Ruddlesden-Popper SnBa2O4 was studied in SCAN, where its volume equals 16.4 Å³ per atom. When it is measured, the volume is 16.17 Å³/atom (diffraction).
RuLaSr2O6 [P-1, triclinic] was studied in DFT-r2SCAN, where its net moment equals 0.30 μB per atom.
μ-Co7Nb6 [R-3m, rhombohedral] (uniaxial [0001] strain of +1%) was studied in DFT-r2SCAN, where its net moment equals 0.67 μB per atom.
Within DFT-r2SCAN, Li2IrAl [I4/mmm, tetragonal] (remark: doubtful) is found to have a density of states within about 0.2 eV of the Fermi level of 0.415 states/eV per atom and a mean Fermi velocity of 6.459 10⁵ m/s.
NiO [R-3m] (-0.75% uniaxial strain along [1-100]) was studied in DFT-HSE06, where its net moment equals 0.00 μB per atom.
Within DFT-PBEsol, GaZnRuIr [F-43m, cubic] is found to have an elastic constant C44 of 130.8 GPa, a Poisson's ratio (Hill average) of 0.317, a longitudinal speed of sound in a polycrystal of 5.250 km/s, a transverse speed of sound in a polycrystal of 2.719 km/s and an elastic Debye temperature of 381.4 K.
Within DFT-r2SCAN, α-Fe2O3 [R-3c] (at 5 GPa) (remark: doubtful: the run may have ended in a false, metastable or unconverged electronic or spin state) is found to have a change in volume of -17.04 %.
HoSe [I4/mmm, tetragonal] was studied in DFT-r2SCAN, where its net moment equals 0.00 μB per atom.